First-principles data

As measured, ZrMn2 (P63/mmc) has a formation enthalpy of -74.1 kJ/mol (powder, high-temperature direct synthesis calorimetry). RPBE predicts that C14 ZrMn2 (P63/mmc) (remark: doubtful) has an E$_f$ of -0.2 eV per atom. MACE-MPA-0 (machine-learned potential) gives WSTe (P-6m2) (remark: doubtful: it includes the strain energy of another functional's geometry) an E$_f$ of -0.4 eV per atom. MACE-MPA-0+D3(BJ) (machine-learned potential) gives MgGaInO4 (Imma) an E$_f$ of -2.2 eV per atom. DFT (PBE) gives Ta$_3$Ti$_2$C$_5$ (C2/m) an E$_f$ of -0.8 eV per atom. SevenNet-0 (machine-learned potential) predicts that ordered In$_{0.5}$Ga$_{0.5}$P$_{0.5}$Sb$_{0.5}$ (Pmm2) has an E$_f$ of -0.2 eV per atom. SevenNet-0 (machine-learned potential) predicts that FeZn$_3$C$_4$ (Immm) (remark: doubtful: it relaxed to a cell whose proportions differ from the given one's by over 8%) has an E$_f$ of 0.6 eV per atom. DFT (PBEsol) predicts that CdCuO$_2$ (P4/mmm) has an E$_f$ of -0.6 eV per atom. r2SCAN meta-GGA gives Mo6AlPt (Pm-3) (remark: doubtful: it includes the strain energy of another functional's geometry) an E$_f$ of -0.2 eV per atom. SevenNet-0 (machine-learned potential) gives Zn$_3$SeTe$_2$ (P3m1) an E$_f$ of -0.6 eV per atom. SevenNet-l3i5 (machine-learned potential) gives TaMo$_2$C$_3$ (P-6m2) an E$_f$ of -0.2 eV per atom. MACE-MPA-0 (machine-learned potential) predicts that Hf$_5$TiN$_6$ (C2/m) has an E$_f$ of -1.8 eV per atom. As measured, Ge3N4 (phase not stated) has a formation enthalpy of -65.3 kJ/mol (298 K). optB86b-vdW predicts that beta-Ge3N4 (P63/m) (remark: doubtful: it includes the strain energy of another functional's geometry) has an E$_f$ of -0.2 eV per atom.